First-principles data

Crystal, Space group, System, Functional, Remark, Result, experiment
ScGeBiTe4, -, 2D sheet, HSEsol, doubtful, electron affinity (EA) 4.98 eV, -
C16H11ClO, P1, +2.25% uniaxial strain along [010], r2SCAN+D3(BJ), doubtful, electron effective mass 6.03 m_e, -
wolframite-type VInO4, -, -, PET-OMAD-S (machine-learned potential), -, cell volume per atom 11.0 Å^3/atom, VInO4 (Cmcm): volume = 13.53 Å³/atom (diffraction)
MnCs2F5, #123, "biaxially strained by +1.5% in the (001) plane, cell otherwise fixed", PBEsol+DMFT, not the ground state, largest persistent d-electron local moment in the paramagnet 3.919 μ_B; largest unscreened (instantaneous) d-shell local moment 3.970 μ_B, -